DFT results

1. H3SI (R3m, no. 160): HSE06+D3 volume 19 Å³ per atom
2. CaKAs (P4/nmm, no. 129): PBEsol shear modulus (Hill average) 11.08 GPa, Young's modulus (Hill average) 28.77 GPa, elastic constant C11 48.16 GPa, elastic constant C12 3.54 GPa, elastic constant C13 17.85 GPa
3. Mg2Ca2Sr2AsP3 (Cm, no. 8), +0.75% shear strain between [001] and [010]: HSE06 mean distance to the nearest neighbour 2.761 Å, shortest distance from Sr to its first shell of neighbours 3.107 Å, longest distance from Sr to its first shell of neighbours 3.241 Å
4. SnZn4GeO8 (C2/m, no. 12): MACE-MPA-0 (machine-learned potential) bulk modulus 144 GPa
5. Ca5Se4Te (I4/m, no. 87): r²SCAN+D3(BJ)-ATM static dielectric constant 11
6. Cs2RbP (Fm-3m, no. 225): MACE-MPA-0 (machine-learned potential) (remark: without LO-TO splitting) highest zone-center phonon 108 cm⁻¹
7. AlInO3 (R3m, no. 160): SevenNet-0+D3(BJ) (machine-learned potential) shear modulus (Hill average) 78.19 GPa, Young's modulus (Hill average) 205.9 GPa, elastic constant C11 280.9 GPa, elastic constant C12 153.4 GPa, elastic constant C13 129.6 GPa, elastic constant C33 298.5 GPa
8. Ti3Co (P63/mmc), on the lattice of Ti3Ga: optB88-vdW density of states within about 0.2 eV of the Fermi level 1.839 states/eV per atom
9. Ga2Ta3B2 (Immm, no. 71): PET-OMAD-S (machine-learned potential) elastic Debye temperature 404.9 K
10. NiCuYP2 (I-4m2, no. 119): optB88-vdW calculated band gap 0.0 eV
11. AgNiSc2 (P4/mmm, no. 123): r²SCAN+SOC density of states within about 0.2 eV of the Fermi level 0.719 states/eV per atom
12. ScSn2SbS5 (R3m, no. 160): rVV10 bulk modulus 34 GPa
13. Zn3BeSeTeS2 (Pmm2, no. 25): HSE06 lowest optical phonon at the zone centre (negative if imaginary) 61.08 cm⁻¹
14. HgBeMg2Te4 (P-42m, no. 111): r2SCAN volume 31 Å³ per atom
15. Bi2Li2O2SSe (P4mm, no. 99): rev-vdW-DF2 (remark: doubtful) hole mass (harmonic mean over directions) 0.781 m_e
16. Ta4SnC2P (P-6m2): HSEsol density of states within about 0.2 eV of the Fermi level 0.315 states/eV per atom
17. enargite-type Cu3PS4, -0.8% biaxial strain in the (001) plane: PET-MAD-S 1.6 (machine-learned potential) volume 17 Å³ per atom; vs observed: unstrained Cu3PS4 (Pmn21): volume = 17.52 Å³/atom (diffraction)
18. Al2Ga2As3Sb (C2, no. 5), -3% biaxial strain in the (001) plane: HSE06 lattice constant a 12.57 Å, lattice constant b 5.628 Å, lattice constant c 5.904 Å, density 4.777 g/cm³, mean distance to the nearest neighbour 2.450 Å, shortest distance from Sb to its first shell of neighbours 2.575 Å
19. ZnCdMg2Te4 (P-4m2, no. 115), +3% biaxial strain in the (110) plane: r2SCAN strain normal to the (110) plane -3.996 %
20. GaPt2Fe2 (C2/m, no. 12): optB86b-vdW magnetic moment 1.1 μB per atom
21. HgBe3S3Se (R3m, no. 160): PBEsol (remark: doubtful: two programs disagree under PBEsol) shear modulus (Hill average) 23.57 GPa, Young's modulus (Hill average) 64.27 GPa, Poisson's ratio (Hill average) 0.363, longitudinal speed of sound in a polycrystal 4.744 km/s, transverse speed of sound in a polycrystal 2.197 km/s, elastic Debye temperature 285.9 K
22. PtSb2 (Fm-3m): HSE03 (remark: doubtful) mean Fermi velocity 8.300 10⁵ m/s
23. AlW2ZrC2 (P63/mmc, no. 194): r2SCAN density 10.80 g/cm³, mean distance to the nearest neighbour 2.268 Å, lattice constant a 3.080 Å, lattice constant c 19.08 Å, mean distance from the W site to its 3 nearest neighbours 2.131 Å
24. AlGa3P2As2 (R3m, no. 160): r2SCAN formation energy -0.5 eV per atom